[GGA-PBE] HfMo₂SnS₈ [C2/m]: formation energy = -0.71 eV per atom
[LDA] In₂PCl [R-3m]: density of states within about 0.2 eV of the Fermi level = 0.385 states/eV per atom
[rSCAN] NaCl-type SrTe, -1.2% uniaxial deformation along [001]: energy relative to the unstrained cell = 1.531 meV/atom, uniaxial stress, positive in tension = -1.027 GPa
[GGA-PBEsol] Na3CuO3 [P42/mnm], -1.5% biaxial strain in the (110) plane (remark: doubtful): mean electron effective mass = 2.67 electron masses
[GGA-PBEsol] Bi₂RuFeO₆ [R3], under biaxial strain of +3% in the (0001) plane: strain normal to the (0001) plane = -4.818 %
[r²SCAN] ScBiFe₂O₆ [R3], in the ferromagnetic phase: density of states within about 0.2 eV of the Fermi level = 0.419 states/eV per atom, spin polarisation near the Fermi level = -100 %, largest spin moment on one atom = 3.902 μB
[GGA-PBEsol] pyrite-type RuS2 [Pa-3], -0.75% biaxial strain in the (001) plane: energy relative to the unstrained cell = 2.627 meV/atom, mean in-plane stress, positive in tension = -3.869 GPa
[r²SCAN] WTiCN [P-3m1], +1.5% biaxial strain in the (0001) plane: density of states at the Fermi level = 0.634 states/eV per atom
[GGA-PBE] Hf2SiN4 [I-42d], +1.2% biaxial strain in the (001) plane: calculated band gap = 1.61 eV
[vdW-DF] ordered Zr₀.₃₇₅Hf₀.₆₂₅Si [Pmm2], under 2 GPa pressure: volume = 18.5 Å³ per atom
[rigid-ion Morse (force field)] cubic BaZrO3 [Pm-3m], +1.5% biaxial strain in the (001) plane, other dimensions held: energy relative to the unstrained cell = 8.929 meV/atom, mean in-plane stress, positive in tension = 6.162 GPa
[GGA-PBEsol] NiAg₂Cu₄ [I4mm], -4.5% biaxial strain parallel to (001), zero out-of-plane strain: mean distance to the nearest neighbour = 2.441 Å, shortest distance from Ni to its first shell of neighbours = 2.367 Å, longest distance from Ni to its first shell of neighbours = 2.368 Å
[GGA-PBE] Cr2SiO4 [Fddd], -3% uniaxial strain along [001]: lattice constant a = 5.813 Å, lattice constant b = 10.20 Å, lattice constant c = 10.74 Å, density = 4.089 g/cm³, mean distance to the nearest neighbour = 1.738 Å, shortest distance from Si to its first shell of neighbours = 1.646 Å [lab value: Cr2SiO4 (Fddd): a = 5.701, b = 9.585, c = 11.165 Å (diffraction, on the paper's own axes)]
[GGA-PBE] Y₅Si₃C [P6₃/mcm]: volume = 22.1 Å³ per atom
[r²SCAN] Co3PdSi4 [R3], +1.5% uniaxial strain along [0001], other dimensions held: density of states within about 0.2 eV of the Fermi level = 0.419 states/eV per atom, energy relative to the unstrained cell = 2.857 meV/atom, uniaxial stress, positive in tension = 5.177 GPa
[GGA-PBE] NiAs-type MnSb [P6₃/mmc]: density of states within about 0.2 eV of the Fermi level = 0.612 states/eV per atom, spin polarisation near the Fermi level = -7.95 %, largest spin moment on one atom = 3.125 μB [lab value: ordered moment 3.3 μB (NiAs type, powder, for Mn, 293 K, magnetic form factor extrapolated to zero scattering vector, neutron diffraction)]
[WC] RhO2 [P42/mnm], +2.25% uniaxial strain along [110]: density of states within about 0.2 eV of the Fermi level = 0.615 states/eV per atom
[PET-OMat-S (machine-learned potential)] B27 TiSi, +3% biaxial strain parallel to (001), zero out-of-plane strain: energy relative to the unstrained cell = 26.98 meV/atom, mean in-plane stress, positive in tension = 8.997 GPa
[GGA-PBE] Ta₃N₅ [Cmcm], under biaxial strain of -1.6% in the (001) plane: hole mass (harmonic mean over directions) = 0.537 m_e, energy relative to the unstrained cell = 10.55 meV/atom, mean in-plane stress, positive in tension = -8.101 GPa
[GGA-PBE] Si₄GeC₃ [P-43m]: lattice constant a = 4.698 Å, density = 3.538 g/cm³, mean distance to the nearest neighbour = 2.010 Å
[PET-OMat-S (machine-learned potential)] CoNi₂B₃ [Cmcm] (remark: without LO-TO splitting): highest zone-center phonon frequency = 755 cm⁻¹
[GGA-PBE] ordered Mg₀.₂₅Cd₀.₅Zn₀.₂₅Te [Cm]: volume = 34.1 Å³ per atom
[GGA-PBE] Rb₄FeSbCl₁₂ [P4/mmm], under biaxial strain of -3% in the (001) plane: lattice constant a = 7.044 Å, lattice constant c = 10.97 Å, density = 2.882 g/cm³, mean distance to the nearest neighbour = 2.631 Å, shortest distance from Cl to its first shell of neighbours = 2.390 Å, longest distance from Cl to its first shell of neighbours = 2.448 Å
[HSE06@PBE] ordered Ge₂.₅Si₀.₅N₄ [I-4], under biaxial strain of +1% in the (001) plane: calculated band gap = 3.62 eV